Calculated properties

According to LDA, monoclinic Ag3Cd2AsO6 (C2/m, No. 12) (remark: doubtful: it includes the strain energy of another functional's geometry) has an E_f of -1.02 eV/atom.
At the r2SCAN level, tetragonal Mg3BN3 (magnesium boron nitride) (P4/mmm, No. 123) (+1.5% [001] uniaxial strain, lateral dimensions fixed) shows an E_strain of 1.962 meV atom⁻¹ and a uniaxial stress (+ tensile, − compressive) of 4.185 GPa.
According to SCAN, BaHfSb2O8 (P-3m1) has a calculated E_g (direct) of 3.061 eV.
According to PET-OMAD-S (machine-learned potential), BaAg2Ga3 (P6/mmm) has a volume per atom of 20.6 Å^3/atom.
According to OFR2, Ba2Ag2Te2Se (C2/m) has a volume per atom of 32.6 Å^3/atom.
According to MACE-MPA-0 (machine-learned potential), orthorhombic PdAgCuO4 (Imma, No. 74) has a volume per atom of 12.4 Å^3/atom.
According to PET-OMAD-S (machine-learned potential), BaCaCu2As2 (P-3m1) has a shear modulus (VRH average) of 40.11 GPa, a Young's modulus E in the Hill approximation of 98.63 GPa, a C11 of 138.8 GPa, a C12 of 36.92 GPa, a C13 of 34.23 GPa and a C33 of 78.67 GPa.
At the PBEsol level, Li2InNiF8 (Cmmm) (at 9 GPa) shows a total magnetic moment per atom of 0.08 μB per atom.
According to r2SCAN, tetragonal Zr2RuNiBi2 (I-42d, No. 122) has a C33 of 220.3 GPa, a C44 of 54.80 GPa, a polycrystalline Poisson's ratio ν (Hill average) of 0.294, a polycrystalline P-wave velocity of 4.564 km/s, a v_t (polycrystal) of 2.466 km/s and a Θ_D (elastic) of 296.4 K.
At the TASK level, CrRh4NiAl2 (P4/mmm) shows a total magnetic moment per atom of 0.64 μB per atom.
According to r2SCAN, Ni2In-type MnNiSi (at a pressure of 1.5 GPa) has a total magnetic moment per atom of 1.18 μB per atom. As measured, MnNiSi (Pnma) at ambient pressure has a saturation moment per atom of 0.8733 μB (saturation magnetization).
At the WC level, hexagonal MnB2 (manganese diboride) (P6/mmm, No. 191) (remark: not the ground state) shows a density of states within about 0.2 eV of the Fermi energy of 0.308 states/eV per atom, a ⟨v_F⟩ of 5.038 10⁵ m/s, a spin polarisation near the Fermi level of -1.32 % and a maximum spin magnetic moment on a single atom of 1.741 μB. In experiments on it, the ordered moment is 2.6 μB (powder, for Mn, neutron diffraction).
At the r2SCAN level, orthorhombic BiPTe (Pnma, No. 62) shows a Θ_D (elastic) of 171.6 K.
According to r2SCAN, Rh5Ge (C2/m) has a calculated energy band gap of 0.00 eV.
At the r2SCAN level, tetragonal LaAuCuGa2 (P4/nmm, No. 129) shows a volume per atom of 19.4 Å^3/atom.
According to PBEsol, tetragonal AgInZnSiTe4 (I-4, No. 82) has a volume per atom of 32.3 Å^3/atom.
At the HSE06 level, tetragonal V3CrC4 (P4/mmm, No. 123) shows a C33 of 734.2 GPa, a C44 of 216.6 GPa, a polycrystalline Poisson's ratio ν (Hill average) of 0.223, a polycrystalline P-wave velocity of 10.44 km/s, a v_t (polycrystal) of 6.231 km/s and a Θ_D (elastic) of 1005 K.
According to LDA, Co3Pt5 (P4/mmm) has an E_f of -0.07 eV/atom.
At the MACE-MPA-0 (machine-learned potential) level, tetragonal Zr2VNiGe2 (P-4m2, No. 115) shows a C44 of 64.45 GPa, a polycrystalline Poisson's ratio ν (Hill average) of 0.277, a polycrystalline P-wave velocity of 5.777 km/s, a v_t (polycrystal) of 3.207 km/s and a Θ_D (elastic) of 416.3 K.
At the vdW-DF-cx level, MgVI4 (P2/m) shows an E_f of -1.34 eV/atom.
According to LDA, orthorhombic HRhS2 (Pmn21, No. 31) has a calculated E_g (direct) of 0.378 eV.
According to r2SCAN, HfIr3 (Pm-3m) has a volume per atom of 15.3 Å^3/atom. Measurements on HfIr3 (Pm-3m) find a volume of 15.13 Å³/atom (diffraction).
At the rSCAN level, cubic V3CuN (Pm-3m, No. 221) (lattice fixed to that of Co3CuN) shows a calculated energy band gap of 0.00 eV.
At the r2SCAN level, BeCu2ZrS4 (I-42m) shows a mass density of 4.021 g/cm3, a mean nearest-neighbour distance of 2.207 Å, a unit-cell parameter a of 5.366 Å, a cell parameter along the c axis of 10.20 Å and an average of the 4 shortest interatomic distances from the Zr site of 2.443 Å.